First-principles data

At the HSEsol level, Ni12AlAs3 [P4/mmm] shows a density of states within about 0.4 eV of the Fermi level of 0.399 states/eV per atom.

According to DFT-r2SCAN, YPd4Cu2Ga [R-3m] has an energy of formation of -0.54 eV per atom.

At the DFT-PBEsol level, LaCuP [P6$_{3}$/mmc] shows a volume of 19.3 Å³ per atom.

According to MACE-MPA-0 (machine-learned potential), MnAl$_{6}$Ga$_{2}$ [P-62m] has a bulk modulus of 78 GPa.

According to PET-OMAD-S (machine-learned potential), Al$_{2}$GaP$_{2}$As [I4mm] (+0.5% (110) biaxial strain) has a volume of 17.0 Å³ per atom.

According to DFT-HSE06, VTi$_{2}$Si$_{2}$C$_{5}$ [P3m1] (remark: doubtful: the run may have ended in a false, metastable or unconverged electronic or spin state) has a density of states within about 0.2 eV of the Fermi level of 0.200 states/eV per atom, a spin polarisation near the Fermi level of 79.24 % and a largest spin moment on one atom of 0.438 μB.

At the DFT-PBEsol level, Rb2WBr6 [Fm-3m] shows a volume of 30.7 Å³ per atom. As measured, Rb2WBr6 (Fm-3m) has a volume of 32.06 Å³/atom (diffraction).

According to r2SCAN+D3(BJ), ZrTeHI [R3m] has an energy of formation of -1.06 eV per atom.